Calculated properties

PET-MAD-S 1.6 (machine-learned potential) run on cesium hexafluoroiodate(V) (CsIF6) (R-3m, No. 166) finished: volume = 19.7 Å³ per atom
rev-vdW-DF2 run on trigonal iron thiogallate, (0001)-layered antiferromagnetic order finished: volume = 19.8 Å³ per atom [expt.: FeGa2S4 (P-3m1): volume 19.91 Å³/atom (diffraction)]
DFT-r2SCAN run on HfZrNb2Ga2 (I4mm, No. 107) finished: volume = 18.6 Å³ per atom
DFT-PBEsol run on Ti7Fe4Co2 (C2/m, No. 12), at p = 3 GPa finished: volume = 12.9 Å³ per atom
DFT-PBEsol run on CrCd3 (Pm-3m, No. 221) (remark: not the ground state) finished: volume = 18.9 Å³ per atom
mBEEF run on Na2AlScTe4 (P2/m) finished: volume = 28.1 Å³ per atom
DFT-r2SCAN run on Ba2H3Br (P-3m1, No. 164) finished: volume = 21.8 Å³ per atom [expt.: volume 21.56 Å³/atom (diffraction)]
DFT-HSE06 run on Sc2SbS (R-3m, No. 166) finished: volume = 21.1 Å³ per atom
DFT-HSE06 run on Mg2In6N (Fm-3m, No. 225) finished: volume = 23.8 Å³ per atom
DFT (LDA) run on UPtGa5 (P4/mmm) finished: volume = 17.2 Å³ per atom
DFT-PBEsol run on BeCdSnGeP4 (I-4) finished: volume = 20.9 Å³ per atom
DFT-r2SCAN run on CrNb3C2N2 (P3m1, No. 156) finished: volume = 10.4 Å³ per atom